Calculated properties

Pt2Mo in I4/mmm, no. 139 by GAM → volume 15.7 Å³/atom [lab value: Pt2Mo (Immm): volume = 15.06 Å³/atom (diffraction)]
Ti2YGe2 in I4/mmm, no. 139 by GGA-PBEsol → volume 18.6 Å³/atom
TeOF2 in Pca21 by rVV10 → volume 16.2 Å³/atom [lab value: TeOF2 (P21): volume = 15.07 Å³/atom (diffraction)]
Nb4N3 in R-3m, no. 166 by r²SCAN → volume 12.0 Å³/atom
Zn3PbTeSe2S in Pm, no. 6 by HSE → volume 26.5 Å³/atom
Cs2AuF in R-3m by r2SCAN-L → volume 35.7 Å³/atom
scheelite hafnium germanate, +1.2% equibiaxial strain in (001) by SevenNet-l3i5 (machine-learned potential) → volume 10.7 Å³/atom [lab value: unstrained HfGeO4 (I41/a): volume = 10.34 Å³/atom (diffraction)]
Cu3PtCd8 in Pm-3m by HSE → volume 21.1 Å³/atom